DFT results

At the r2SCAN+U, at the ground state's structure level, strontium hydride chloride (SrHCl) (space group P4/nmm) shows a Eu²⁺ 5d level depth below the CBM (est.) of 0.20 eV.

According to DFT (r2SCAN), Si: silicon with 2 C and 1 H added, and 2 Si removed, in charge state +1, structure e3cf6d has an energy relative to the starting structure of -0.09 eV.

According to DFT (r2SCAN), As₂N₆Th₅Zn₂ (space group P3̄m1) has a weighted surface energy γ̄ (Wulff shape) of 0.74 J/m², a flatness of the minimum-surface-energy crystal shape of 1.62, an elongation of the equilibrium crystal habit of 1, a sphericity of the Wulff shape of 0.83 and a formation energy E_f of 5 nm NPs of -1.421 eV/atom.

At the a hybrid's calculation of manganese's light (HSE06 ΔSCF on r2SCAN+U's structure, scaled to measurement) level, NaNbO₇Se₂ (space group Cmc2₁) shows a ²E → ⁴A₂ transition energy of Mn⁴⁺ of 1.79 eV.

According to DFT (r2SCAN), PdSb₂Sm (space group P4/nmm) has a V/N of 24.3 Å^3/atom.

At the VASP (PBEsol with hybrid band edges) level, MoSe₂ incorporating 50% MoTe₂ and 10^15.3 niobium atoms per cm³, grown at 675 °C with anion share 0.6 under a hydrogen pressure of 10^−0.5 bar and subsequently heat-treated at 650 °C shows a log10 of the hole concentration in cm⁻³ of 15.29, an acceptor level measured from the valence-band edge of 0.128 eV, a log₁₀ solid solubility (cm⁻³) of 20.90 and a supersaturation Δμ of -1.49 eV.

At the hybrid DFT (HSE06) level, −1.5% strained Si(111) with a mixed 2:1 H/SH termination shows an ionisation potential of 5.13 eV and a surface electron affinity of 4.14 eV.

According to DFT (PBE), the (331) face of L21 GeNi₂Zn (no spin) has a surface energy γ of 1.08 J/m².

At the r2SCAN, against HSE06's band edges level, a P atom occupying a S lattice site in Mg₂S₄Si (space group Fd3̄m) shows a donor transition level below the conduction band minimum of 0.74 eV, a height of the impurity acceptor level above the valence-band edge of 1.80 eV and an energy separation between the deepest defect level and the nearest band edge of 0.74 eV.

According to DFT (r2SCAN), barium zinc oxysulfide (BaZnOS) (space group Cmcm) has a calculated density of 5.33 g cm⁻³, an energy relative to competing phases of -22 meV atom⁻¹ and a crystal binding energy relative to isolated atoms of 4.38 eV/atom.

According to RPBE, B₇Cd₂Ni₇ (space group Cmcm) (compare: mixture) has a volume V from the Hammer–Hansen–Nørskov functional (RPBE) of 10.03 Å^3/atom and a RPBE enthalpy of formation ΔHf at 0 K of -0.167 eV/atom.

At the DFT code (r2SCAN) level, InSe with Cd impurities at 10^15.2 cm⁻³, grown at 650 °C under conditions corresponding to 1 on a scale from anion-poor (0) to anion-rich (1) shows a log10 of the hole concentration in cm⁻³ of 15.01, an acceptor level measured from the valence-band edge of 0.0587 eV, a log10 of the compensating charge density in cm⁻³ of 14.76 and a supersaturation Δμ of -0.452 eV.

At the HSE06 multiphonon capture (equal parabolas, linear coupling) plus radiative capture level, the magnesium defect in Al₂₅Ga₅In₆N₃₆ shows a common logarithm of the hole capture coefficient Ch of -5.34 cm³/s.

According to DFT (r2SCAN), YCo2B2C (space group I4/mmm) has a net magnetization of 0.00 μB per atom.

According to VASP (PBEsol), GaAs, doped with 10^17 cm⁻³ C, grown at 400 °C with anion share 0 has a log10 of the hole concentration in cm⁻³ of 17.01 and a supersaturation Δμ of 0.971 eV.

At the G0W0@r2SCAN level, RuS₂Sr (space group R3̄m) shows a G0W0-corrected r2SCAN minimum direct band gap of 1.60 eV and a ΔEg (direct minus fundamental, G0W0 from r²SCAN) of 0.10 eV.